When Zn₃Zr (space group Pm-3m, cubic) (with the lattice vectors of ZrHg₃) is calculated with PET-MAD-S 1.6 (machine-learned potential), the longitudinal acoustic velocity (polycrystalline average) is 3.076 km/s, the polycrystalline transverse sound velocity is 1.559 km/s and the Debye temperature Θ_D from the average sound velocity is 186.9 K.
When KCr3As5O19 (space group Cm) is calculated with DFT (r2SCAN), the calculated E_g sampled on the k-grid (possibly larger than the full-zone gap, set to 0 when less than 0.1 eV) is 0.14 eV.
We ran PET-OMAD-S (machine-learned potential) on Al₂GaCaAs (space group P3m1, trigonal) and found that its lowest optical-branch frequency at the BZ center (negative for an imaginary mode) is 82.44 1/cm.
When Co4NiSi10 (space group I4/m) (-1.5% biaxial strain in the (001) plane) is calculated with DFT (PBE), the D(E) averaged from about 0.4 eV below to about 0.4 eV above E_F is 0.279 states/eV per atom.
We ran DFT (PBE) on MgCdSTe (space group R3m, rhombohedral) (+2% equibiaxial strain in (10-10)) and found that its cell parameter a is 4.313 Å, its c is 22.00 Å, its mass per unit volume is 4.091 g cm⁻³, its mean nearest-neighbour distance is 2.635 Å, its minimum distance from S to its nearest neighbors is 2.571 Å and its maximum first-shell S–neighbour separation r_max is 2.604 Å.
When Fe₂LuB₂C (space group I4/mmm, tetragonal) is calculated with DFT (PBEsol), the average volume per atom is 10.5 Å³ per atom.
When SbNbF₈ (space group C2/m, monoclinic) is calculated with PBE+D3(BJ), the average volume per atom is 15.0 Å³ per atom.
When InNaO₂ (space group R-3m, rhombohedral) (+0.8% equibiaxial strain in (0001)) is calculated with DFT (PBE), the lowest optical-branch frequency at the BZ center (negative for an imaginary mode) is 136.0 1/cm, the relative permittivity ε_r (electronic contribution, averaged over directions) is 3.987 and the long-wavelength refractive index n_∞ averaged over polarisation directions is 1.997.
We ran DFT (PBE) on a freestanding sheet of YI₃ (with the lattice vectors of SbI₃) and found that its conduction band minimum below the vacuum level is 3.49 eV.
We ran r²SCAN+D3(BJ) on TaPI (space group P-6m2, hexagonal) ([11-20]–[1-100] shear strain: +3%) and found that its D(E) averaged from about 0.4 eV below to about 0.4 eV above E_F is 0.541 states/eV per atom, its strain energy is 3.057 meV atom⁻¹ and its σ_shear is 1.375 GPa.
When Cu is calculated with AM05, the D(E) averaged from about 0.2 eV below to about 0.2 eV above E_F is 0.285 states/eV per atom, the Fermi-surface average of v_F is 11.34 10⁵ m/s, the c11 is 212.4 GPa, the c12 is 152.4 GPa and the c44 is 104.5 GPa. When it is measured, the C11 is 168.4 GPa (fcc), the C12 is 121.4 GPa (single crystal, 300 K) and the C44 is 75.3 GPa (fcc, single crystal, 298 K).
When CdHgS2 (space group P3m1) (+1.5% biaxial strain in the (0001) plane, other dimensions held) is calculated with PET-OMAD-S (machine-learned potential) (remark: without LO-TO splitting), the highest Γ-point phonon frequency is 278 1/cm.
We ran DFT (r2SCAN) on a freestanding sheet of BSb (strained +1.2% along both in-plane axes) and found that its strain energy is 6.601 meV atom⁻¹ and its average in-plane stress σ_2D (+ tensile, − compressive) is 1.528 N/m.
We ran DFT (LDA) on Al₃Ga₅As₈ (space group P3m1, trigonal) (P3m1 atomic arrangement with 25% mixed pairs) (remark: doubtful: it includes the strain energy of another functional's geometry) and found that its formation energy is -0.35 eV atom⁻¹.
We ran PW91 on a sheet of GeBi2Se2Te2 (-2% uniaxial strain in its plane, at right angles to a shortest lattice vector) (remark: doubtful: the gap is so narrow that the bands may be crossed or inverted) and found that its calculated smallest direct gap is 0.269 eV.
We ran DFT (PBEsol) on tetragonal TlS (space group I4/mcm, tetragonal) (at a pressure of 2 GPa) and found that its average volume per atom is 23.7 Å³ per atom. In experiments on TlS (I4/mcm) at ambient pressure, the volume is 25.76 Å³/atom (diffraction).
When wurtzite MgO (space group P6₃mc, hexagonal) ([1-100]–[11-20] shear strain: +1.12%) is calculated with DFT (PBEsol), the static dielectric constant κ is 6.0. Measurements on unstrained MgO (Fm-3m) find a static permittivity of 9.8 (at 10 GHz).
When Zn₄MgO₅ (space group R3m, rhombohedral) is calculated with DFT (PBEsol), the formation energy is -1.85 eV atom⁻¹.
We ran DFT (PBE) on AlInAs₂ (space group P3m1, trigonal) and found that its G_VRH is 30.73 GPa, its aggregate Young's modulus Y (VRH) is 78.10 GPa, its c11 is 100.7 GPa, its c12 is 39.18 GPa and its c13 is 27.97 GPa.
When MoWSe₂Te₂ (space group P3m1, trigonal) is calculated with GLLB-SC, the electron effective mass is 0.46 mₑ.
We ran PBE+D3(BJ) on NbSe₂ (space group R3m, rhombohedral) (at a pressure of 8 GPa) and found that its cell parameter a is 3.322 Å, its c is 17.67 Å, its mass per unit volume is 7.398 g cm⁻³, its mean nearest-neighbour distance is 2.557 Å and its Se-site bond length averaged over the 3 nearest neighbours is 2.558 Å. When NbSe2 (3R, R3m) at ambient pressure is measured, a = 3.45, c = 18.88 Å (phase reported at Nb excess x about 0.11). When NbSe2 (hexagonal, high-temperature form) at ambient pressure is measured, the density is 6.46 g/cm³.
We ran PBEsol0 on hawleyite (CdS) ((111) in-plane biaxial strain of +1.5%, no out-of-plane cell relaxation) and found that its calculated smallest direct gap is 2.567 eV. As measured, unstrained CdS (sphalerite, F-43m) has a band gap of 2.42 eV (298 K).
We ran DFT (PBE) on TiSi₂O₆ (space group C222, orthorhombic) (at a pressure of 3 GPa) and found that its cell parameter a is 5.153 Å, its b-axis length is 9.399 Å, its c is 5.839 Å, its mass per unit volume is 2.349 g cm⁻³, its mean nearest-neighbour distance is 1.648 Å and its minimum distance from O to its nearest neighbors is 1.624 Å.
When Ag₂Y (space group I4/mmm, tetragonal) ([110]–[001] shear strain: +1.5%) is calculated with MACE-MPA-0 (machine-learned potential), the lowest optical-branch frequency at the BZ center (negative for an imaginary mode) is 95.19 1/cm.